Simulation summary

With GGA-PBEsol, we obtain for the strontium magnesium tungsten oxide Sr2MgWO6 (I4/m) ((001) plane strained biaxially by +2%) a volume of 12.6 Å³/atom. Calculations on wurtzite SiGe (P63mc) (-3.6% uniaxial strain along [0001], other dimensions held) with GGA-PBE (remark: without LO-TO splitting) yield a highest zone-center phonon frequency of 418 cm-1. In experiments on Si0.5Ge0.5 (diamond-type random alloy, Fd-3m), the highest zone-centre phonon is 490 cm⁻¹ (film, 300 K, Raman scattering). With r²SCAN, we obtain for the silver copper sulfide AgCuS (Cmcm) (under uniaxial strain of -2.4% in the [100] direction) an energy relative to the unstrained cell of 2.182 meV/atom and a uniaxial stress, positive in tension of -1.618 GPa. Calculations on Ge8SSe4Te3 (Pm) with SCAN (remark: doubtful: it includes the strain energy of another functional's geometry) yield a formation energy of -0.10 eV/atom. With GGA-PBE, we obtain for Ni (Fm-3m) (spins alternating (111) planes) a largest spin moment on one atom of 0.273 μB and an energy relative to the ferromagnetic start of 53.92 meV per Ni atom. In the lab, Ni (Fm-3m) shows an ordered moment of 0.6 μB (for Ni, reduced to saturation at 0 K). Calculations on the Ag-In compound AgIn (P4mm) (initial space group P4mm) with AM05 (remark: doubtful) yield a density of states within about 0.2 eV of the Fermi level of 0.360 states/eV per atom. With PET-OMat-S (machine-learned potential), we obtain for CsPbBr2I (P4/mmm) ((100) plane strained biaxially by +0.8%) (remark: without LO-TO splitting) a highest zone-center phonon frequency of 69 cm-1. With r²SCAN+D3(BJ), we obtain for Pb2MgSeTe2 (P3m1) (at a pressure of 3 GPa) a computed smallest direct gap of 1.038 eV.